Computed values

Tl$_2$CdSnTe$_4$ [I$\bar{4}$2m] by r²SCAN+rVV10 -> cell volume per atom 32.7 Å³/atom; vs lab value: volume = 32.02 Å³/atom (175 K, diffraction)
ZrNi$_3$Zn$_9$ [C2/m] by r2SCAN -> cell volume per atom 13.6 Å³/atom
HfTiZnN [P6$_3$mc] by r2SCAN -> cell volume per atom 14.3 Å³/atom
Zn2SiSe4 [I-4] by r2SCAN -> cell volume per atom 23.3 Å³/atom